DFT results

crystal, space group, case, method, result, experiment
WSrO4, P21/c, temperature: 300, DFT-PBEsol, κL along the c axis at 300 K from the phonon BTE with PBEsol 1.18 W m-1 K-1, "WSrO4 (I41/a): thermal conductivity = 2.948 W/(m K) (along c, 303.15 K, laser flash diffusivity with DSC specific heat)"
In3TlCd7Rb3Sb13, R3m, -, r2SCAN+rVV10, cell volume per atom 33 Å³ per atom, -